Simulation summary

formula  space group  functional  volume [Å³/atom]  measured
cubic TmPt3  Pm-3m  MACE-MPA-0 (a learned potential that was trained on PBE), at its own relaxed structure and not DFT's  17.3  volume 16.48 Å³/atom (diffraction)
cubic Laves phase LuAl2  -  RPBE  19.9  -
monoclinic tungsten tetrachloride (WCl4)  C2/m  rev-vdW-DF2  23.1  -
orthorhombic Cs2Ba3(P2O7)2  P212121  revPBE  19.3  volume 17.60 Å³/atom (296 K, diffraction)